Calculated properties

Task: estimate the PBE result for WMo7N8 (P2/m) (uniaxial [100] strain of +1%).
Answer: lattice constant a 5.007 Å, lattice constant b 2.849 Å, lattice constant c 11.42 Å, density 9.865 g/cm³, mean distance to the nearest neighbour 2.169 Å and shortest distance from N to its first shell of neighbours 2.150 Å

Q: What does PBE+D3(BJ) give for platinum(IV) sulfide (P-3m1) (uniaxial [11-20] strain of -1.5%)?
A: The volume is 17 Å³/atom.
In experiments on unstrained PtS2 (P-3m1), the volume is 18.26 Å³/atom (diffraction).

Task: estimate the LDA result for Hf3ZrO8 (Pmm2) (uniaxial [001] strain of -0.5%).
Answer: computed smallest direct gap 4.368 eV

Task: estimate the r2SCAN result for TaTiWMo (Pmmn).
Answer: computed band gap 0.0 eV